At the r2SCAN+rVV10 level, orthorhombic cesium magnesium tin selenide Cs2MgSn3Se8 (space group P212121, orthorhombic) shows an E_f of -0.9 eV per atom.

According to DFT-r2SCAN, LaMg2In2 (space group P4/nmm) has an E_f of -0.4 eV per atom.

According to DFT-r2SCAN, tetragonal Ba-Sr-In compound Ba2SrIn (space group P4mm, tetragonal) has an E_f of -0.3 eV per atom.

At the DFT-r2SCAN level, tetragonal Sr-Mg-Ir-Sn compound Sr2MgIr4Sn3 (space group P-4m2, tetragonal) shows an E_f of -0.5 eV per atom.

At the r2SCAN+rVV10 level, orthorhombic Cs3CrSe2S2 (space group Fmm2, orthorhombic) shows an E_f of -1.1 eV per atom.

According to r2SCAN+rVV10, trigonal FrK2At3 (space group P-3m1, trigonal) has an E_f of -1.5 eV per atom.

According to r2SCAN+rVV10, triclinic C26H30O10 (space group P-1, triclinic) has an E_f of -0.3 eV per atom.

According to r2SCAN+rVV10, rhombohedral C6H18B3Cl6N3Si3 (space group R3c, rhombohedral) has an E_f of -0.6 eV per atom.

At the DFT-r2SCAN level, tetragonal Nb-Mo-Mn compound Nb3MoMn2 (space group P4/mmm, tetragonal) shows an E_f of 0.0 eV per atom.

At the DFT-r2SCAN level, monoclinic rubidium potassium zinc oxide Rb2K4Zn2O5 (space group C2/m, monoclinic) shows an E_f of -1.4 eV per atom.

At the r2SCAN+rVV10 level, monoclinic C10H8N2O2 (space group C2/c, monoclinic) shows an E_f of 0.0 eV per atom.

According to r2SCAN+rVV10, rhombohedral ErOCl (space group R-3m, rhombohedral) has an E_f of -3.6 eV per atom. As measured, it has a formation enthalpy of -1003 kJ/mol (powder, 298 K, oxide melt drop solution calorimetry).

At the DFT-r2SCAN level, triclinic Ba2PuO5(OH) (space group P1, triclinic) shows an E_f of -2.6 eV per atom.

According to r2SCAN+rVV10, monoclinic potassium lithium neptunium sulfide K2LiNp2S6 (space group C2/m, monoclinic) has an E_f of -1.6 eV per atom.

According to r2SCAN+rVV10, K3Ac2ScS6 (space group C2/m) has an E_f of -2.1 eV per atom.

According to DFT-r2SCAN, orthorhombic Nb-Pt-Ga compound Nb12PtGa3 (space group Pmmm, orthorhombic) has an E_f of -0.3 eV per atom.